Simulation summary

Ta3MoC2 (space group P3m1)
functional: PET-MAD-S 1.6 (machine-learned potential)
formation energy: -0.57 eV per atom

Nb$_2$CS MAX phase (space group P6$_3$/mmc)
functional: DFT-PBE
remark: doubtful: it includes the strain energy of another functional's geometry
formation energy: -0.87 eV per atom

ordered Mg$_{0.5}$Zn$_{0.5}$Se (space group R3m)
functional: optB88-vdW
formation energy: -0.99 eV per atom

TlLi2Sb (space group Fm-3m)
functional: DFT-r2SCAN
formation energy: -0.49 eV per atom

ordered KI$_{0.25}$Cl$_{0.75}$ (space group Pm$\bar{3}$m)
functional: PET-OMAD-S (machine-learned potential)
formation energy: -1.84 eV per atom

ordered AlAs$_{0.5}$P$_{0.5}$ (space group P3m1)
functional: DFT-PBEsol
formation energy: -0.49 eV per atom

brucite MgH2O2 (space group P-3m1)
functional: DFT (LDA)
formation energy: -2.11 eV per atom
observed: formation enthalpy = -924.66 kJ/mol (298 K)

TaWSi$_4$ (space group P4/mmm)
functional: DFT-PBE
formation energy: -0.37 eV per atom

EuGe2-type CaSi$_2$
functional: DFT-PBE
formation energy: -0.37 eV per atom
observed: CaSi2 (R-3m): formation enthalpy = -113 kJ/mol, or -0.392 eV per atom (give or take 0.017, at 298 K, from vapour pressures by Knudsen effusion)

Pt2Al3 (space group P-3m1)
functional: PET-OMAD-S (machine-learned potential)
formation energy: -0.98 eV per atom
observed: formation enthalpy = -475 kJ/mol (quoted from the de Boer and Pretorius compilations)

MgGeN$_2$ (space group R3m)
functional: optB88-vdW
formation energy: -0.50 eV per atom

TaWCo$_6$ (space group P$\bar{6}$m2)
functional: WC
formation energy: -0.20 eV per atom

TiCu$_2$Al (space group P4mm)
functional: DFT-r2SCAN
formation energy: -0.22 eV per atom

FeB-type TiB
functional: DFT-PBE
remark: doubtful: it includes the strain energy of another functional's geometry
formation energy: -0.83 eV per atom
observed: formation enthalpy = -160.2 kJ/mol (orthorhombic, 298 K)

Li2AlGaTe4 (space group I-4)
functional: PET-OMAD-S (machine-learned potential)
formation energy: -0.62 eV per atom

Ni$_3$Ti$_2$S$_2$ (space group R$\bar{3}$m)
functional: DFT-PBE
formation energy: -0.43 eV per atom

CaCAs$_2$ (space group R$\bar{3}$m)
functional: DFT-PBEsol
formation energy: 0.31 eV per atom

ordered Si$_{0.5}$Sn$_{0.5}$ (space group P$\bar{6}$m2)
functional: DFT (LDA)
formation energy: 0.12 eV per atom

Y$_4$BiAs$_3$ (space group Pm$\bar{3}$m)
functional: DFT (LDA)
remark: doubtful: it includes the strain energy of another functional's geometry
formation energy: -1.44 eV per atom

Na2HgS2 (space group I4/mmm)
functional: DFT-PBEsol
formation energy: -0.75 eV per atom

Ga2AlPN2 (space group I-4m2)
functional: PET-OMat-S (machine-learned potential)
formation energy: -0.58 eV per atom

ordered Hf$_{0.25}$Zr$_{0.75}$N (space group P$\bar{6}$m2)
functional: DFT-r2SCAN
formation energy: -1.89 eV per atom

WSi$_2$C$_3$ (space group P3m1)
functional: DFT-PBEsol
formation energy: 0.12 eV per atom

Ta$_2$PtAl$_5$ (space group P4/mmm)
functional: PET-OMAD-S (machine-learned potential)
formation energy: -0.31 eV per atom

La$_2$Bi (space group I4/mmm)
functional: SevenNet-0 (machine-learned potential)
formation energy: -0.76 eV per atom

B2 VRu
functional: PBE+SOC
formation energy: -0.21 eV per atom

TiAgCuRu (space group P4mm)
functional: MACE-MPA-0 (machine-learned potential)
formation energy: -0.09 eV per atom

ZrNbC (space group R3m)
functional: DFT-PBEsol
formation energy: -0.57 eV per atom

Ti$_2$RuMo (space group P4/mmm)
functional: SevenNet-l3i5 (machine-learned potential)
formation energy: -0.53 eV per atom

TaMo3 (space group P4/mmm)
functional: DFT-r2SCAN
formation energy: -0.13 eV per atom

ordered Mg$_{0.5}$Zn$_{0.5}$O (space group R3m)
functional: DFT-PBEsol
formation energy: -2.09 eV per atom

B$_2$NP (space group Cm)
functional: PBE+D3
formation energy: -0.40 eV per atom